Calculated properties

According to r2SCAN+D3, Li2ZnSnSe4 [Pc] has a lattice constant a of 6.682 Å, a lattice parameter b of 7.015 Å, a c-axis length of 10.643 Å and a lattice parameter β of 128.84 degrees. Measurements on it find a = 6.685, b = 7.03 Å (single crystal, 296 K, single-crystal X-ray diffraction, on the paper's own axes).
According to vdW-DF3-opt2, copper oxysulfate (Cu₂O(SO₄)) [C2/m, monoclinic] has a lattice constant a of 9.333 Å, a lattice parameter b of 6.349 Å, a c-axis length of 7.654 Å and a lattice parameter β of 122.18 degrees. As measured, it has a = 9.355, b = 6.312, c = 7.628 Å (monoclinic dolerophanite, C2/m setting, x-ray diffraction, on the paper's own axes).
According to r2SCAN, defect chalcopyrite HgIn₂Te₄ [I4̄, tetragonal] has a lattice constant a of 6.356 Å and a c-axis length of 12.567 Å. When HgIn2Te4 (I-4) is measured, a = 6.186, c = 12.37 Å (defect chalcopyrite, 298 K, structure assignment uncertain).
According to PBEsol, CsCl-type CsAu [Pm-3m] has a lattice constant a of 4.164 Å. Measurements on CsAu (Pm-3m) find a = 4.263 Å (X-ray diffraction).
According to LAK, SmScO3 [Pnma] has a lattice constant a of 5.817 Å, a lattice parameter b of 8.040 Å and a c-axis length of 5.560 Å. In the lab, it shows a = 5.758, b = 7.975, c = 5.531 Å (diffraction, on the paper's own axes).
According to r2SCAN0, chromium monoboride (CrB) [Cmcm, orthorhombic] has a lattice constant a of 3.337 Å, a lattice parameter b of 7.972 Å and a c-axis length of 2.951 Å. Experiment gives it a = 2.978, b = 7.87, c = 2.935 Å (on the paper's own axes).
According to r2SCAN0, garnet-type Co₃Al₂Si₃O₁₂ has a lattice constant a of 11.382 Å. As measured, Co3Al2Si3O12 (Ia-3d) has a = 11.459 Å (diffraction).
According to optB88-vdW, CdI2-type palladium ditelluride has a lattice constant a of 4.099 Å and a c-axis length of 5.237 Å. Measurements on it find a = 4.035, c = 5.129 Å (Cd(OH)2 (C6) type, single crystal, X-ray diffraction).
According to vdW-DF2, Sr₃Cu₂Sc₂O₅S₂ [I4/mmm, tetragonal] has a lattice constant a of 4.158 Å and a c-axis length of 26.891 Å. In experiments on it, a = 4.076, c = 25.985 Å (diffraction).
At the rev-vdW-DF2 level, gadolinium orthoferrite (GdFeO₃) [Pnma, orthorhombic] shows a lattice constant a of 5.652 Å, a lattice parameter b of 7.629 Å and a c-axis length of 5.315 Å. Experimentally, it has a = 5.598, b = 7.671, c = 5.352 Å (295 K, powder XRD, on the paper's own axes).
According to rVV10, Pt₂B [P6₃/mmc, hexagonal] has a lattice constant a of 2.973 Å and a c-axis length of 10.495 Å.
At the PBE+D3 level, cubic Laves phase LuFe₂ shows a lattice constant a of 7.055 Å. Experiment gives LuFe2 (Fd-3m) a = 7.217 Å.
According to PBEsol, IrSe2 [Pnma] has a lattice constant a of 20.910 Å, a lattice parameter b of 3.759 Å and a c-axis length of 5.927 Å. When it is measured, a = 20.94, b = 3.74, c = 5.93 Å (diffraction, on the paper's own axes).
At the r2SCAN+U level, CoNb2O6 [Pbcn] shows a lattice constant a of 14.157 Å, a lattice parameter b of 5.744 Å and a c-axis length of 5.046 Å. When it is measured, a = 14.148, b = 5.712, c = 5.045 Å (diffraction, on the paper's own axes).
According to B3LYP, chalcopyrite AgFeSe₂ has a lattice constant a of 6.056 Å and a c-axis length of 11.272 Å.
According to PBE, monoclinic B2S3 [P21/c] (remark: it relaxed far from the starting structure) has a lattice constant a of 5.025 Å, a lattice parameter b of 10.943 Å, a c-axis length of 19.445 Å and a lattice parameter β of 90.55 degrees.
According to r2SCAN, Sr2SnS3F2 [Pnma] has a lattice constant a of 5.967 Å, a lattice parameter b of 18.898 Å and a c-axis length of 5.975 Å. In experiments on it, a = 5.936, b = 18.842, c = 5.949 Å (diffraction, on the paper's own axes).
At the r2SCAN-L level, B20 CoSi [P213] shows a lattice constant a of 4.406 Å. In experiments on it, a = 4.447 Å (FeSi type (B20), X-ray diffraction).
At the HSE06 level, AlB2-type yttrium diboride [P6/mmm, hexagonal] shows a lattice constant a of 3.289 Å and a c-axis length of 3.847 Å. In the lab, YB2 (P6/mmm) shows a = 3.298 Å (AlB2 type).
According to revTPSS, YB6 [Pm-3m] has a lattice constant a of 4.081 Å. In the lab, YB6 (Pm-3m) shows a = 4.08 Å (CaB6 type).
According to PBE0, calcium metatantalate (CaTa₂O₆) [Pnma, orthorhombic] has a lattice constant a of 11.097 Å, a lattice parameter b of 7.506 Å and a c-axis length of 5.377 Å. Measurements on it find a = 11.068, b = 7.505, c = 5.378 Å (diffraction, on the paper's own axes).
At the LAK level, Ba₃Er₂P₄S₁₆ [Pbcn, orthorhombic] shows a lattice constant a of 19.431 Å, a lattice parameter b of 10.394 Å and a c-axis length of 12.750 Å. Measurements on it find a = 19.078, b = 10.241, c = 12.568 Å (293 K, diffraction, on the paper's own axes).
At the r2SCAN+D4 level, strontium chromate (SrCrO₄) [P2₁/c, monoclinic] shows a lattice constant a of 6.711 Å, a lattice parameter b of 7.363 Å, a c-axis length of 8.568 Å and a lattice parameter β of 126.69 degrees. In experiments on SrCrO4 (P21/c), a = 7.065, b = 7.376, c = 6.741 Å (monazite-type, P21/n setting, powder XRD, on the paper's own axes).
At the revPBE level, K₂AgVS₄ [Fddd, orthorhombic] shows a lattice constant a of 5.896 Å, a lattice parameter b of 13.674 Å and a c-axis length of 23.559 Å. As measured, it has a = 5.807, b = 12.939, c = 22.296 Å (diffraction, on the paper's own axes).
According to revTPSS, rock-salt lanthanum monosulfide has a lattice constant a of 5.863 Å. In the lab, LaS (Fm-3m) shows a = 5.842 Å (NaCl type).
According to LDA, Zr₅Pb₃ [P6₃/mcm, hexagonal] has a lattice constant a of 8.482 Å and a c-axis length of 5.746 Å. Experiment gives Zr5Pb3 (P63/mcm) a = 8.529, c = 5.852 Å (diffraction).
According to vdW-DF2, Cs₂CdSn₃Se₈ [P2₁2₁2₁, orthorhombic] has a lattice constant a of 8.259 Å, a lattice parameter b of 13.269 Å and a c-axis length of 19.366 Å. In the lab, it shows a = 7.934, b = 12.734, c = 18.539 Å (293 K, diffraction, on the paper's own axes).
At the r2SCAN+D4 level, Na₂Ga₂GeS₆ [Fdd2, orthorhombic] shows a lattice constant a of 12.582 Å, a lattice parameter b of 22.486 Å and a c-axis length of 7.223 Å. In experiments on it, a = 12.405, b = 22.73, c = 7.274 Å (293 K, diffraction, on the paper's own axes).
At the HSE06+D3 level, rock-salt rubidium iodide [Fm3̄m, cubic] shows a lattice constant a of 7.211 Å. Measurements on it find a = 7.34 Å (rock-salt, 298 K, powder X-ray diffraction).
According to revTPSS, antiperovskite tetrairon nitride has a lattice constant a of 3.751 Å. Experiment gives it a = 3.797 Å (γ' (cubic)).
According to r2SCAN+D3, yttrium iron garnet (YIG) has a lattice constant a of 12.323 Å. As measured, it has a = 12.37 Å (garnet).
At the BLYP level, CoBr2 [P-3m1] (remark: it relaxed far from the starting structure) shows a lattice constant a of 3.868 Å and a c-axis length of 10.699 Å. Measurements on it find a = 3.728 Å (CdI2 type).